First-principles data

KInSb3P (P21/m) by r²SCAN => calculated bandgap energy 0.73 eV
Ca4SbBr5 (Cmmm) by HSE06 => calculated bandgap energy 2.46 eV
Cu3Hg2Ga3Ge4Te16 (P-4) by HSE06 => calculated bandgap energy 1.13 eV
InZn3P3 (P42/nmc, #137) by r²SCAN => calculated bandgap energy 0.56 eV
FrH (Fm-3m, #225) by DD-r2SCANH with spin-orbit coupling => calculated bandgap energy 4.01 eV
Ca2O2F2 (P63/mmc, #194) by HSE06 => calculated bandgap energy 5.76 eV
Ba3Ge4As6 (C2/m, #12) by r2SCANh => calculated bandgap energy 1.46 eV
n = 2 Ruddlesden–Popper Ti2Sr3O7 by HSE06 => calculated bandgap energy 3.44 eV [observed: band gap = 3.22 eV (powder, photoelectrochemical photocurrent spectrum)]
glaserite-type V2HoK3O8 by HSE06 (remark: 4f levels left out) => calculated bandgap energy 4.98 eV
SnIn3Pt3PdTi4Li3 (Cm, #8) by r2SCAN+rVV10 => calculated bandgap energy 0.91 eV
Li7Si2B18 (Amm2, #38) by r²SCAN => calculated bandgap energy 0.00 eV
MoNbO4 (I41md, #109) by r2SCANh => calculated bandgap energy 1.16 eV
NbTi4N3 (Cmcm, #63) by r²SCAN => calculated bandgap energy 0.00 eV
AlN (P63mc, #186) by GW (G0W0 from r2SCAN) => calculated bandgap energy 3.46 eV [observed: AlN (wurtzite, P63mc): band gap = 6.2 eV (298 K)]
CsSmCdTe3 (Cmcm) by HSE06 (remark: 4f levels left out) => calculated bandgap energy 2.16 eV
Nb3Pr3Sr2O14 (C2, #5) by HSE06 (remark: 4f levels left out) => calculated bandgap energy 4.56 eV
Hf2CS2 (R-3m, #166) by HSE06+D3 => calculated bandgap energy 0.00 eV
Mo2W2V (C2/m, #12) by r²SCAN => calculated bandgap energy 0.00 eV
ordered Ga0.75Al1.25O3 (R3, #146) by HSE06 => calculated bandgap energy 6.38 eV
ZrTiO4 (P21212) by HSE06 => calculated bandgap energy 4.39 eV [observed: ZrTiO4 (alloy, Pbcn): band gap = 3.65 eV (diffuse reflectance at room temperature)]
Si2Te (Cmcm, #63) by HSE06 (remark: without spin-orbit coupling) => calculated bandgap energy 0.00 eV
Cu2MgTi2Ta2O12 (Pnnn) by r2SCAN+U => calculated bandgap energy 1.89 eV
NF3 (I-43m, #217) by HSE06 => calculated bandgap energy 8.94 eV
SnSr3S4 (R-3m, #166) by HSE06 => calculated bandgap energy 2.42 eV
WO5Se (P21/c, #14) by HSE06 => calculated bandgap energy 3.57 eV
SnRaSeS2 (Pnma, #62) by HSE06+D3 => calculated bandgap energy 1.20 eV
CaAs2O6 (P-31m, #162) by DD-r2SCANH with spin-orbit coupling => calculated bandgap energy 7.34 eV
K2Hf3O6(O2) (P21/m) by r2SCAN0 => calculated bandgap energy 6.03 eV
Cs2Se7O16 (P3, #143) by HSE06 => calculated bandgap energy 5.11 eV
Nd3Na2Te2Se3 (R3m, #160) by r²SCAN (remark: 4f levels left out) => calculated bandgap energy 0.00 eV
ReMo5LuSe2S6 (P1, #1) by r²SCAN => calculated bandgap energy 1.10 eV
VOF3 (I41/a, #88) by r²SCAN => calculated bandgap energy 3.57 eV